Simulation summary

Formula & Space group & measured & Functional & Remark & Result \\
\hline
Cu3BS3 & Pnma & - & r2SCAN+rVV10 & - & magnetic moment per atom 0.00 μB/atom \\
α-TiNI & Pmmn & volume 20.68 Å³/atom (diffraction) & rev-vdW-DF2 & - & V/N 20.8 Å3/atom \\
trigonal Nb$_2$Na$_3$O$_4$ & P$\bar{3}$m1 & - & r2SCAN+rVV10 & - & calculated density 4.72 g/cm^3; E$_{coh}$ 5.32 eV per atom; electronic density of states at the Fermi level N(E$_F$) 0.038 per eV per atom \\
triclinic Ta$_4$Ti$_4$Sc$_{17}$C$_{21}$ & P$\bar{1}$ & - & r2SCAN & the magnetic order is undecided & max. atomic moment 0.05 μ_B; volume magnetization μ$_{0M}$ 0.06 T; magnitude of the spin polarisation P at the Fermi energy 82 % \\
trigonal GaCoFe$_2$Ti$_2$ & P$\bar{3}$m1 & - & r2SCAN & - & V/N 12.2 Å3/atom \\
cubic Cu$_6$NaO$_8$ & Fm$\bar{3}$m & - & r2SCAN+U & - & ΔE$_f$ -0.72 eV per atom \\
orthorhombic TaScC(101) surface & Imma & - & r2SCAN & - & surface energy σ 2.47 J m⁻² \\
rhombohedral YLuO$_3$ & R$\bar{3}$ & - & HSE06 & - & calculated direct gap E$_g$^dir 6.02 eV \\
triclinic Hf$_3$Tl$_4$O$_{12}$ & P$\bar{1}$ & - & PBEsol & - & magnetic moment per atom 0.00 μB/atom \\
Fe6Rh7Ga & R-3 & - & r2SCAN & - & max. atomic moment 3.42 μ_B; volume magnetization μ$_{0M}$ 1.65 T; magnitude of the spin polarisation P at the Fermi energy 80 %; energy gain of the FM state over the most stable alternative spin configuration 39 meV per magnetic atom \\
tetragonal HfGeO$_4$ & I4$_1$/a & - & HSEsol & - & calculated direct gap E$_g$^dir 6.43 eV; calculated density 8.65 g/cm^3; signed distance to the hull of all other phases (positive above) -17 meV/atom \\
tetragonal AlLa$_5$S$_4$ & I4/m & - & PBEsol & - & ΔE$_f$ -1.78 eV per atom \\